DFT results

orthorhombic Na$_{2}$PtO$_{2}$ (Immm, orthorhombic) by r2SCAN meta-GGA => formation energy -1.2 eV atom⁻¹
BaHgF4 (C2/m) by r2SCAN meta-GGA => total magnetic moment per atom 0.0 Bohr magnetons per atom
HfNI (R-3m) by r2SCAN meta-GGA => high-frequency dielectric constant ε$_{∞}$ (r2SCAN) 6.22
CsRu2As2 (I4/mmm) by r2SCAN+rVV10 => total magnetic moment per atom 0.0 Bohr magnetons per atom
hexagonal CsPt$_{2}$ (P6/mmm, hexagonal) by DFT (PBEsol) (remark: the magnetic order is undecided) => total magnetic moment per atom 0.0 Bohr magnetons per atom
monoclinic niobium diantimonide (C2/m, monoclinic), (2 0 $\bar{1}$) surface plane by RPBE => ΔE_H (RPBE) 0.14 eV
hexagonal Pr$_{2}$Ni$_{2}$I (P6$_{3}$/mmc, hexagonal) by r2SCAN, with faces that a learned potential relaxed and DFT didn't => E$_{form}$ of a 5 nm particle from MLFF-relaxed slabs not re-relaxed in DFT -0.540 eV atom⁻¹
rhombohedral ZnAl$_{2}$Ir$_{2}$O$_{7}$ (R3m, rhombohedral), (11$\bar{2}$3) surface plane by r2SCAN meta-GGA (remark: may be polar) => γ$_{surf}$ 2.0 J/m^2
trigonal Ni$_{31}$Ge$_{6}$Si$_{6}$ (P321, trigonal) by r2SCAN meta-GGA => total magnetic moment per atom 0.0 Bohr magnetons per atom
orthorhombic strontium tetraborate (Pmn2$_{1}$, orthorhombic) by HSE06 hybrid DFT => calculated E$_{g}$ 9.2 eV [experiment: optical gap = 10.33 eV (orthorhombic Pmn21, optical absorption edge)]
monoclinic NaYIn$_{2}$Br$_{6}$ (P2$_{1}$/c, monoclinic) by DFT (PBE) => total magnetic moment per atom 0.0 Bohr magnetons per atom
rhombohedral BaOsF$_{6}$ (R$\bar{3}$, rhombohedral) by r2SCAN meta-GGA => formation energy -2.8 eV atom⁻¹